AuTl3Bi [#12] by r2SCAN → density 11.68 g/cm³, energy above competing phases 26 meV/atom, cohesive energy 2.41 eV/atom, states at Fermi level 0.47 per eV per atom
MgNi4O8 [#166], temperature: 600, mass of: Mg, mass: 87.6 by Boltzmann equation in r2SCAN+U, with Mg's mass set to 87.6 (remark: without scattering by spins) → mean lattice thermal conductivity at 600 K by the Boltzmann equation in r2SCAN+U, with one element's mass changed 9.94 W/(m K), lattice thermal conductivity in its best direction at 600 K by the Boltzmann equation in r2SCAN+U, with one element's mass changed 12.99 W/(m K), lattice thermal conductivity in its worst direction at 600 K by the Boltzmann equation in r2SCAN+U, with one element's mass changed 3.83 W/(m K), ratio of the best direction's lattice thermal conductivity to the worst's at 600 K by the Boltzmann equation in r2SCAN+U, with one element's mass changed 3.39, mean lattice thermal conductivity with one isotope of each element at 600 K by the Boltzmann equation in r2SCAN+U, with one element's mass changed 10.19 W/(m K), lattice thermal conductivity along a at 600 K by the Boltzmann equation in r2SCAN+U, with one element's mass changed 12.99 W/(m K)
monoclinic bismuth chromite by r2SCAN → largest atomic moment 2.39 μB, magnetisation 0.00 T, lead of parallel spins over the best other order -32 meV per magnetic atom; vs experiment: ordered moment = 2.55 μB (monoclinic distorted perovskite, powder, for Cr, neutron diffraction), saturation moment per atom = 0.01 μB (in a saturating field, approximate weak net moment of antiferromagnet, below 120 K)
stannite-type silver zinc tin sulfide by r2SCAN → net magnetic moment 0.0 μB/atom
Zr2Ni6Cu(1 1 -2) [#12], spin-unpolarized by r2SCAN → surface energy 2.4 J/m2
As2TeSe2 [R-3m] by r2SCAN+rVV10 → density 5.86 g/cm³, energy above competing phases 70 meV/atom, cohesive energy 2.82 eV/atom
BeP2 [C2/c] by phonons at Γ and the response to a field (r2SCAN+rVV10) → static permittivity, as AMSET was given it 9.3, polar phonon's effective energy 71 meV
double perovskite Ba2NiMoO6 [#225] by the spin-polarised Bethe-Salpeter equation (on G0W0's levels from HSE06) → energy of the lowest d-d exciton by the Bethe-Salpeter equation 1.12 eV
kutnahorite (CaMn(CO3)2) by r2SCAN+U → volume 11 Å³/atom
TaMo2Be2 [P4/mbm], wavelength: 633, thickness: 10 by r2SCAN → yellowness b* 0.0, chroma C* 0.0, share of sunlight that a flat surface absorbs 45 %, transmittance of daylight through a film 10 nm thick 19 %, width of the hyperbolic range of photon energy 0.00 eV, contrast of the reflectance between polarisations at 633 nm 5 points
Tm5Cd3 [#193] by r2SCAN → density 9.22 g/cm³, energy above competing phases 93 meV/atom, states at Fermi level 1.05 per eV per atom
LiMnTiO4 [#15] by r2SCAN+U → net magnetic moment 0.0 μB/atom